RaAuSeF (space group P4/nmm), same cell size and shape as RaAuSF / LDA / calculated band gap 0.24 eV
Ca4PBiCl2 (space group P2/m) / PBEsol / polycrystalline transverse sound velocity 2.112 km s⁻¹ / elastic Debye temperature θD 232.8 K
lutetium scandium boride LuSc3B8 (space group P6/mmm) / PBEsol / c33 377.8 GPa / c44 191.9 GPa / mixing enthalpy with respect to P6/mmm ScB2 and P6/mmm LuB2 6.075 meV/atom / Poisson's ratio (Voigt–Reuss–Hill average) 0.123 / isotropic aggregate VP 9.202 km s⁻¹ / polycrystalline transverse sound velocity 6.031 km s⁻¹
zinc cadmium selenide ZnCd2Se3 (space group P3m1), ε = -3% along [0001], all other strain components zero / HSE06 / calculated band gap 1.70 eV [observed: unstrained ZnCd2Se3 (alloy, P63mc): band gap = 1.99 eV (295 K, photoluminescence)]